alpha-PbO2-type GeO2 [Pbcn]; PET-MAD-S 1.6 (machine-learned potential); volume: 9.1 Å³/atom [experiment: GeO2 (P42/mnm): volume = 9.23 Å³/atom (diffraction)]
monoclinic B$_4$PAsSb$_2$ [Pm]; PBE; volume: 15.4 Å³/atom
tetragonal TiAl$_2$SrO$_6$ [P4/mmm], keeping the SrAl$_2$HfO$_6$ lattice; r2SCAN; mean distance to the nearest neighbour: 1.967 Å; mean distance from the Ti site to its 12 nearest neighbours: 2.483 Å
trigonal TaSnS$_2$Se$_2$ [P3m1]; optB88-vdW; density of states within about 0.2 eV of the Fermi level: 0.528 states/eV per atom
hexagonal TiGeC$_2$ [P6$_3$mc]; LDA; density: 4.913 g/cm³; mean distance to the nearest neighbour: 1.985 Å; lattice constant a: 3.235 Å; lattice constant c: 10.78 Å; mean distance from the Ge site to its 4 nearest neighbours: 1.977 Å
wurtzite zinc telluride; PBE; density: 5.435 g/cm³; mean distance to the nearest neighbour: 2.674 Å; lattice constant a: 4.358 Å; lattice constant c: 7.170 Å; mean distance from the Zn site to its 4 nearest neighbours: 2.675 Å [experiment: a = 4.31, c = 7.09 Å (wurtzite, 298 K); ZnTe (F-43m): density = 5.636 g/cm³ (300 K)]
monoclinic Si$_7$C [Cm]; r2SCAN; density of states within about 0.2 eV of the Fermi level: 0.067 states/eV per atom
hexagonal Hg$_2$AsF [P$\bar{6}$m2], +1.5% (0001) biaxial strain, out-of-plane dimension fixed; PBE; mean distance to the nearest neighbour: 2.690 Å; shortest distance from As to its first shell of neighbours: 2.690 Å; longest distance from As to its first shell of neighbours: 2.699 Å